{"formula": "IrCo₆Ti₅", "sg": "Cmmm, #65", "case": "same cell size and shape as IrCo₆Ni₅", "xc": "hybrid DFT (HSE06)", "computed bandgap [eV]": 0.0}
{"formula": "TiRuAl", "sg": "Amm2, #38", "xc": "r²SCAN+rVV10", "remark": "doubtful: it includes the strain energy of another functional's geometry", "formation energy [eV/atom]": -0.5}
{"formula": "CrTe₂ (chromium ditelluride)", "sg": "Pnnm, #58", "case": "-1% (001) biaxial strain", "xc": "MACE-MPA-0 (machine-learned potential)", "remark": "not the ground state", "atomic volume [Å^3/atom]": 25}
{"formula": "Hg₅ZnSe₅Te", "sg": "P3, #143", "case": "+3% (0001) biaxial strain", "xc": "PET-MAD-S 1.6 (machine-learned potential)", "atomic volume [Å^3/atom]": 30}
{"formula": "BiSbS₃", "sg": "C2/m, #12", "xc": "mBEEF", "remark": "doubtful: it includes the strain energy of another functional's geometry", "formation energy [eV/atom]": -0.2}
{"formula": "CrMoFe₂As₄", "sg": "Pm, #6", "xc": "DFT (r2SCAN)", "average DOS within approximately ±0.2 eV of the Fermi level [states/eV per atom]": 0.422, "DOS spin polarization near E_F [%]": 9.57, "max. atomic spin moment m_s [μ_B]": 2.861}
{"formula": "RuPd₃Ge₂Si₂", "sg": "P4mm, #99", "xc": "DFT-PBEsol", "magnetic moment [μB per atom]": 0.1}
{"formula": "UAsTe", "sg": "P4/nmm, #129", "xc": "AM05", "magnetic moment [μB per atom]": 0.7, "lab value": "UAsTe (I4/mmm): saturation moment per atom = 0.43 μB (magnetization)"}
{"formula": "HfFeBC", "sg": "P4/nmm, #129", "xc": "LDA+SOC", "remark": "not the ground state", "average DOS within approximately ±0.2 eV of the Fermi level [states/eV per atom]": 0.412, "max. atomic spin moment m_s [μ_B]": 1.252, "largest orbital moment magnitude on any atom [μ_B]": 0.045}
{"formula": "Ba₂Zn₃", "sg": "R3̄m, #166", "xc": "DFT (r2SCAN)", "formation energy [eV/atom]": -0.1}
{"formula": "MgAuZn₂Ge", "sg": "I4mm, #107", "xc": "PET-OMat-S (machine-learned potential)", "elastic stiffness coefficient c44 [GPa]": 11.81, "VRH Poisson's ratio": 0.382, "polycrystalline longitudinal sound velocity [km s⁻¹]": 3.456, "v_t (polycrystal) [km s⁻¹]": 1.508, "Debye temperature from elastic constants [K]": 192.3}
{"formula": "Co₂Ni₃Pt₅Cu₆", "sg": "P1, #1", "case": "P1 chemical order, 41% hetero-pairs", "xc": "hybrid DFT (HSE06)", "remark": "doubtful: it includes the strain energy of another functional's geometry", "relative energy taking the P1 atomic ordering with 59% unlike-species pairs as zero [meV atom⁻¹]": 43.60}
{"formula": "BeCd5S2Te4", "sg": "P3m1", "xc": "DFT-PBEsol", "elastic stiffness coefficient c33 [GPa]": 92.34, "elastic stiffness coefficient c44 [GPa]": 11.64, "VRH Poisson's ratio": 0.360, "polycrystalline longitudinal sound velocity [km s⁻¹]": 3.505, "v_t (polycrystal) [km s⁻¹]": 1.637, "Debye temperature from elastic constants [K]": 178.8}
{"formula": "Li2CuPS4", "sg": "Pc", "case": "on the lattice of Li2CuSbS4", "xc": "DFT (r2SCAN)", "remark": "doubtful", "hole effective mass (harmonic mean over directions) [m₀]": 2.089}
{"formula": "monoclinic Cu₂SiS₃", "sg": "Cc, #9", "case": "+5.4% shear deformation between [100] and [010]", "xc": "hybrid DFT (HSE06)", "computed minimum vertical band gap [eV]": 2.489, "hole effective mass (harmonic mean over directions) [m₀]": 0.768, "strain energy per atom [meV atom⁻¹]": 6.207, "τ [GPa]": 2.056, "lab value": "unstrained Cu2SiS3 (Cc): band gap = 2.56 eV (powder)"}
{"formula": "Ta₂FeCo₂", "sg": "Immm, #71", "xc": "SCAN+rVV10", "magnetic moment [μB per atom]": 0.6}
{"formula": "MgSiCl6", "sg": "R-3", "xc": "PET-MAD-S 1.6 (machine-learned potential)", "formation energy [eV/atom]": -1.4}
{"formula": "SnBr₂ (tin dibromide)", "sg": "Pnma, #62", "case": "under uniaxial strain of +3% in the [001] direction", "xc": "DD-r²SCANH", "computed bandgap [eV]": 3.6, "lab value": "unstrained SnBr2 (Pnma): band gap = 3.4 eV (powder, 300 K, diffuse reflectance)"}
{"formula": "ecandrewsite (zinc metatitanate)", "case": "under uniaxial strain of +1% in the [0001] direction", "xc": "DFT-PBEsol", "remark": "doubtful", "electron effective mass [m₀]": 2.98}
{"formula": "MgScNO", "sg": "Pbcm, #57", "case": "under 4.5 GPa", "xc": "DD-r²SCANH", "computed bandgap [eV]": 3.3}
{"formula": "SrHfSe3", "sg": "I4/mcm", "xc": "MS0", "computed bandgap [eV]": 1.0}
{"formula": "Sc₃GaAl₃P₇", "sg": "R3m, #160", "xc": "DFT-PBEsol", "electron effective mass [m₀]": 2.20}
{"formula": "Mo₂Se", "sg": "P3̄m1, #164", "xc": "GFN1-xTB (tight binding)", "remark": "doubtful: it relaxed to a cell whose proportions differ from the given one's by over 8%", "lowest zone-centre optic mode frequency (negative when imaginary) [1/cm]": -75.18}
{"formula": "Cs₂KInCl₄", "sg": "Cm, #8", "xc": "DFT (r2SCAN)", "bulk modulus [GPa]": 12}
{"formula": "NaMnAsO₄", "sg": "I4̄, #82", "xc": "hybrid DFT (HSE06)", "magnetic moment [μB per atom]": 0.7}
{"formula": "La₄RhZn₃", "sg": "Pmm2, #25", "xc": "DFT-PBEsol", "atomic volume [Å^3/atom]": 25}
{"formula": "Sr₂SnF₈", "sg": "C2/m, #12", "xc": "DD-r²SCANH", "threshold energy for strong absorption (10 per micrometer) [eV]": 11.87, "reflectance at 589 nm [%]": 2.245, "index of refraction n for 589 nm light": 1.353, "optical extinction coefficient at a wavelength of 589 nm": 0.000, "index of refraction n for 193 nm light": 1.388, "optical extinction coefficient at a wavelength of 193 nm": 0.000}
{"formula": "Y5Ga3N8", "sg": "C222", "xc": "DFT (r2SCAN)", "atomic volume [Å^3/atom]": 13}
{"formula": "Fe₂Pt₂PdNi", "sg": "P4mm, #99", "xc": "DFT (r2SCAN)", "remark": "doubtful: it includes the strain energy of another functional's geometry", "formation energy [eV/atom]": -0.2}
{"formula": "VFeIrNi", "sg": "Pmmm, #47", "xc": "DFT-PBEsol", "remark": "doubtful", "distance from vanadium to the furthest atom in its first coordination sphere [angstrom]": 2.579}
{"formula": "CuAsSe4", "sg": "C2/m", "xc": "vdW-DF-cx", "average DOS within approximately ±0.2 eV of the Fermi level [states/eV per atom]": 0.555}
{"formula": "Cu₃SbTe₄", "sg": "Pmm2, #25", "case": "chemically ordered, Aem2", "xc": "DFT-PBEsol", "formation energy [eV/atom]": 0.0}